Simulation summary

r²SCAN+rVV10 gives NaCl-type YSb an elastic stiffness constant C33 of 160 GPa, an elastic stiffness constant C44 of 28.3 GPa and an elastic stiffness constant C66 of 28.3 GPa. BLYP gives AlOCl (space group Pmmn, #59) (remark: it relaxed far from the starting structure) a unit-cell parameter a of 3.213 angstrom, a cell parameter along the b axis of 3.666 angstrom and a cell length c of 12.825 angstrom. Experimentally, it has a = 3.61, b = 3.62, c = 7.67 Å (diffraction, on the paper's own axes).